Computed values

LDA gives Ge2STe (Cm) an average volume per atom of 22.5 A^3/atom. r²SCAN gives Rh2O3(II)-type indium(III) oxide (-0.75% uniaxial strain along [010]) an average volume per atom of 12.3 A^3/atom. When unstrained In2O3 (R-3c) is measured, the volume is 12.61 Å³/atom (diffraction).